PET-OMat-S (machine-learned potential) run on NbAlCoNi (Pmmm, No. 47) finished: heat of formation = -0.3 eV/atom
HSE06@PBE run on Y₃Au₃Sb₄ (I4̄3d, No. 220), -1.2% isotropic strain within the (001) plane finished: calculated band-gap energy = 0.9 eV
HSE06@PBE run on AlGaO₃ (R3c, No. 161) finished: calculated band-gap energy = 5.7 eV [experiment: AlGaO3 (alloy, R-3c): band gap 6.45 eV (film, XPS energy-loss onset)]
PBE+U run on Ba₃Ti₄Cr₂O₁₅ (C2, No. 5) finished: length of lattice vector a = 16.88 angstrom, lattice parameter b = 4.027 angstrom, c-axis length = 9.296 angstrom, conventional unit-cell parameter β = 102.2 degrees
PET-OMAD-S (machine-learned potential) run on Ge₂BiSb₃Te₈ (Pm, No. 6) finished: average volume per atom = 29 A^3/atom
DFT-r2SCAN run on HfNb2CN2 (P3m1), -2% biaxial strain in the (11-20) plane finished: lattice strain perpendicular to the (112̄0) planes = 1.577 %
DFT-PBEsol run on FeCo₃Ni (Cm, No. 8), -1.5% isotropic strain within the (001) plane (remark: doubtful) finished: E_strain = 5.523 meV/atom
r2SCAN+D3(BJ) run on wurtzite indium arsenide finished: average volume per atom = 28 A^3/atom [experiment: InAs (F-43m): volume 27.79 Å³/atom (diffraction)]
DFT-PBEsol run on MgNiO₂ (R3̄m, No. 166) finished: CBM effective mass = 1.82 m_e
r2SCAN+rVV10 run on La₂NiAl₈ (P4/mmm, No. 123) (remark: doubtful: it includes the strain energy of another functional's geometry) finished: heat of formation = -0.3 eV/atom
PET-OMat-S (machine-learned potential) run on AlB2-type ThNi₂ finished: c11 = 123.5 GPa, c12 = 141.2 GPa, c13 = 84.35 GPa, c33 = 115.7 GPa, c44 = 16.12 GPa
DFT-PBE run on In5ScN6 (Pmm2) finished: elastic-constant Debye temperature TD = 376.3 K